Simulation summary

r2SCAN meta-GGA gives CaGeN in P4/nmm (remark: without LO-TO splitting) a top zone-centre optical mode of 751 cm⁻¹.
HSEsol predicts that tin zirconium chloride (SnZrCl6) in R-3 (remark: without LO-TO splitting) has a top zone-centre optical mode of 333 cm⁻¹.
GGA-PBEsol gives strontium orthosilicate (Sr2SiO4) in I4/mmm (remark: without LO-TO splitting) a top zone-centre optical mode of 611 cm⁻¹.
GGA-PBEsol gives WC-type molybdenum phosphide (+2.4% axial strain along [1-100] at fixed cross-section) (remark: without LO-TO splitting) a top zone-centre optical mode of 401 cm⁻¹. As measured, unstrained MoP (P-6m2) has a highest zone-centre phonon of 409 cm⁻¹ (single crystal, Raman at room temperature).
SevenNet-l3i5+D3(BJ) (machine-learned potential) gives HfRhP in F-43m (remark: without LO-TO splitting) a top zone-centre optical mode of 248 cm⁻¹.
r2SCAN meta-GGA predicts that intermetallic BaZn3In in I4mm (remark: without LO-TO splitting) has a top zone-centre optical mode of 152 cm⁻¹.
optPBE-vdW predicts that intermetallic Ru2Al3 in P-3m1 (remark: without LO-TO splitting) has a top zone-centre optical mode of 354 cm⁻¹.
GGA-PBEsol predicts that intermetallic TiTaWGa in F-43m (remark: without LO-TO splitting) has a top zone-centre optical mode of 244 cm⁻¹.
GGA-PBEsol predicts that Zr4Zn3In in P4/mmm (remark: without LO-TO splitting) has a top zone-centre optical mode of 245 cm⁻¹.
CHGNet 0.3.0+D3(BJ) (machine-learned potential) predicts that W4S5Se3 in P3m1 (remark: without LO-TO splitting) has a top zone-centre optical mode of 424 cm⁻¹.
r2SCAN meta-GGA predicts that NbV2SiC4 in P3m1 (remark: without LO-TO splitting) has a top zone-centre optical mode of 748 cm⁻¹.
PET-OMAD-S (machine-learned potential) gives tin silicide (Sn5Si3) in Amm2 (remark: without LO-TO splitting) a top zone-centre optical mode of 391 cm⁻¹.
SevenNet-0 (machine-learned potential) predicts that lanthanum copper indium oxide (LaCu2InO4) in P-3m1 (remark: without LO-TO splitting) has a top zone-centre optical mode of 744 cm⁻¹.
GAM predicts that RbNaIn2Si2 in P4mm (remark: without LO-TO splitting) has a top zone-centre optical mode of 272 cm⁻¹.
r2SCAN meta-GGA predicts that ilmenite-type LiTaO3 in R-3 (remark: without LO-TO splitting) has a top zone-centre optical mode of 793 cm⁻¹.
SevenNet-0 (machine-learned potential) gives 2H-barium nickelate in P63/mmc (under uniaxial strain of -1% in the [0001] direction) (remark: without LO-TO splitting) a top zone-centre optical mode of 540 cm⁻¹.